Simulation summary

compound & symmetry & method & result & measured \\
\hline
B1 yttrium monoselenide & - & a learned potential, quasi-harmonic to first order, on a structure that the potential relaxed and DFT didn't & orientationally averaged coefficient of linear thermal expansion α at 300 K from a machine-learned interatomic potential 12.3 10⁻⁶/K; mean linear thermal expansion coefficient from 300 to 1000 K predicted by a machine-learning potential 12.7 10⁻⁶/K; Grüneisen parameter γ at 300 K (MLIP) 1.93; constant-volume temperature derivative of pressure at 300 K from a machine-learned force field 3.29 MPa/K; axial thermal expansivity along a at T = 300 K using a machine-learned force field 12.3 10⁻⁶/K; linear thermal expansion coefficient along the b axis at 300 K from a machine-learned potential 12.3 10⁻⁶/K & - \\
Fe5B2 & C2/c & vdW-DF-cx & formation energy -0.25 eV per atom & - \\
Ba2In7Ge & P4mm & r2SCAN & magnetic moment per atom 0.00 μB per atom & - \\
InY₃O₆ & No. 58 & HSE06 & calculated smallest direct gap 4.21 eV; calculated SOC-corrected band gap 4.19 eV & Y1.5In0.5O3 (alloy, Ia-3): band gap 4.7 eV (film, UV-vis transmission) \\